BeAl6O10 (P21/c); HSE06 hybrid DFT; V/N 8.6 A^3/atom
TbPO4 (I41/amd); r2SCAN+D4; V/N 12.0 A^3/atom [lab value: volume = 12.19 Å³/atom (diffraction)]